Simulation summary

According to TPSS, W3Mo5N8 (P-6m2) has a density of states within about 0.4 eV of the Fermi energy of 0.386 states/eV per atom.
At the PBE+D3(BJ) level, CuGaAsCl (R3m, No. 160) shows an a-axis lattice constant of 4.048 Å, a length of lattice vector c of 19.70 Å, a volumetric mass density of 4.341 g/cm^3 and an average nearest-neighbor distance of 2.427 Å.
According to vdW-DF-cx, ordered InTe₀.₂₅Se₀.₅S₀.₂₅ (P3m1, No. 156) has an average volume per atom of 29.9 Å³/atom.
According to rSCAN, Ag₂NiSn (F4̄3m, No. 216) has a computed band gap Eg of 0.00 eV.
At the DFT-PBE level, SnGe₅ (P3m1, No. 156) shows an a-axis lattice constant of 4.182 Å, a length of lattice vector c of 10.27 Å, a volumetric mass density of 5.141 g/cm^3 and an average nearest-neighbor distance of 2.523 Å.
According to AM05, cubic caesium lead bromide (Pm3̄m, No. 221) has an average volume per atom of 42.2 Å³/atom. As measured, CsPbBr3 (Pm-3m) has a volume of 40.45 Å³/atom (diffraction).
According to PET-MAD-S 1.6 (machine-learned potential), Ge₃Hf₃N₈ (Pm, No. 6) (remark: without LO-TO splitting) has a highest-frequency Γ mode without LO–TO splitting of 905 cm-1.
According to PET-OMat-S (machine-learned potential), Ir₃CdN (Pm3̄m, No. 221) has a bulk modulus B of 233 GPa.
According to DFT-PBE, manganese mononitride (MnN) (P6₃/mmc, No. 194) (remark: not the ground state) has a density of states within about 0.2 eV of the Fermi energy of 0.766 states/eV per atom, a mean Fermi velocity ⟨vF⟩ of 2.357 10⁵ m/s, a spin polarization around the Fermi energy of -16.61 %, a maximum local spin moment of 2.105 Bohr magnetons and an E − EWZ of -20.58 meV/atom. Experimentally, MnN (θ, tetragonally distorted rocksalt, I4/mmm) has an ordered moment of 3.3 μB (for Mn, 298 K, neutron powder diffraction).
At the DFT-r2SCAN level, ordered Sr₀.₅Ca₀.₅Zr₀.₅Ti₀.₅O₃ (P4̄2c, No. 112) shows an average volume per atom of 12.5 Å³/atom.
According to DFT-r2SCAN, ZrNbTi2Si4 (Pmm2) (at 2.5 GPa) has a density of states within about 0.2 eV of the Fermi energy of 0.507 states/eV per atom.
According to DFT-PBEsol, KTlBr2 (P-3m1) has an average volume per atom of 35.4 Å³/atom.
According to DFT-PBE, TaCrP (Pnma, No. 62) has an a-axis lattice constant of 6.246 Å, a unit cell dimension b of 3.533 Å and a length of lattice vector c of 7.357 Å. Experimentally, TaCrP (Pnma) has a = 6.239, b = 3.491, c = 7.368 Å (295 K, X-ray diffraction, on the paper's own axes).
According to DFT-PBEsol, InGaAlP₃ (P3m1, No. 156) has a c13 of 41.92 GPa, a c33 of 156.9 GPa, a c44 of 36.85 GPa, a VRH Poisson's ratio of 0.272, a hardness (Vickers, empirical estimate) of 6.345 GPa and a speed of sound (longitudinal, polycrystalline) of 5.905 km/s.
At the DFT-PBE level, CoCu (C2/m) (+0.8% uniaxial strain along [100]) shows an average volume per atom of 11.5 Å³/atom.
According to PET-OMAD-S (machine-learned potential), K4ZnBiAs (R3m) (+0.5% biaxial strain in the (10-10) plane) (remark: without LO-TO splitting) has a highest-frequency Γ mode without LO–TO splitting of 300 cm-1.
According to PW91, Ti₃W₃Al₂C₄ (P3̄m1, No. 164) has an average volume per atom of 12.4 Å³/atom.
According to PBE+U, CaNb2V2O11 (R-3m) has a maximum local spin moment of 0.000 Bohr magnetons.
At the PET-OMat-S+D3(BJ) (machine-learned potential) level, Ba₂ZrSnO₆ (P4/mmm, No. 123) (ε_biax = +1% in the (001) plane) shows a strain energy of 2.747 meV/atom and an average in-plane stress (tensile positive) of 2.946 GPa.
According to SevenNet-l3i5 (machine-learned potential), InAl₂P₃ (P3m1, No. 156) has a bulk modulus B of 68 GPa.
According to PET-OMat-S (machine-learned potential), In2MnFeO6 (P-6m2) has an average volume per atom of 12.2 Å³/atom.
At the DFT (LDA) level, CoFe (R3̄m, No. 166) (remark: doubtful: it includes the strain energy of another functional's geometry) shows a ΔE relative to P21/m of 23.50 meV/atom.
According to DFT-PBE, L12 LuAl₃ (Pm3̄m, No. 221) (ε_biax = -1% in the (001) plane) has a lowest optical-branch frequency at the BZ center (negative for an imaginary mode) of 155.8 cm-1.
At the DFT (LDA) level, SnReTe₄ (P6̄m2, No. 187) (remark: doubtful: it includes the strain energy of another functional's geometry) shows an E_f of 0.15 eV atom⁻¹.